DFT results

YCrO4 in No. 88 (+1% biaxial strain in the (001) plane) was studied in DFT (PBE), where its lattice strain perpendicular to the (001) planes equals -0.949 %. Within HSE06@PBE, YTaBr2Cl6 in No. 1 (-0.5% uniaxial strain along [001]) is found to have a calculated Eg^dir of 3.095 eV. When unstrained HgMn (Pm-3m) is measured, the volume is 18.38 Å³/atom (diffraction). CsCl-type HgMn in Pm-3m (-0.5% uniaxial strain along [001]) was studied in DFT (PBEsol), where its mean atomic volume equals 16.9 Å³ per atom. AgNiAsCl in R3m (-1.5% biaxial strain in the (0001) plane) was studied in DFT (PBEsol), where its mean atomic volume equals 17.0 Å³ per atom. Within HSE06@PBE, a two-dimensional crystal of GeBi2Te4 (-1% uniaxial strain in its plane, at right angles to a shortest lattice vector) (remark: doubtful) is found to have an E_vac − E_VBM of 4.82 eV. Within DFT (PBE), TiVO4 in No. 15 is found to have a net spin moment of 0.17 μB/atom. Within DFT (PBEsol), Ag2CuSn in No. 6 is found to have a mean atomic volume of 16.8 Å³ per atom. Within PBE+D3, BaIn2 in No. 129 is found to have a mean atomic volume of 34.1 Å³ per atom. In the lab, unstrained MoN (P63mc) shows a volume of 10.01 Å³/atom (diffraction). Within PBE+rVV10L, MoN in No. 194 (-1% biaxial strain in the (0001) plane) is found to have a mean atomic volume of 9.9 Å³ per atom. Within SevenNet-l3i5 (machine-learned potential), Pb3ZrTi2O9 in No. 99 (remark: doubtful: it relaxed to a cell whose proportions differ from the given one's by over 8%; without LO-TO splitting) is found to have an ω_max(Γ) of 895 1/cm. Within rSCAN, BaSc2ZrO6 in No. 123 is found to have a directionally averaged hole effective mass (harmonic mean) of 1.007 mₑ. Within DFT-LDA, a two-dimensional crystal of ZrPtSe2Te2 (remark: doubtful) is found to have an E_vac − E_VBM of 5.04 eV. Within DFT (PBE), YAl2InN4 in P2/m is found to have a mean atomic volume of 11.2 Å³ per atom. Within DFT (PBE), a two-dimensional crystal of MoTe2 (+4.8% uniaxial strain along a shortest lattice vector, other dimensions held) is found to have a strain energy of 19.87 meV/atom and a uniaxial stress as force per unit width (positive for tension) of 3.304 N/m. NbAl5 in No. 167 was studied in MACE-MPA-0 (machine-learned potential), where its min. optical phonon freq. at Γ (imag. as negative) equals 134.9 1/cm. CuSn2ZnO4 in No. 99 was studied in AM05, where its density of states within about 0.2 eV of the Fermi energy equals 0.250 states/eV per atom.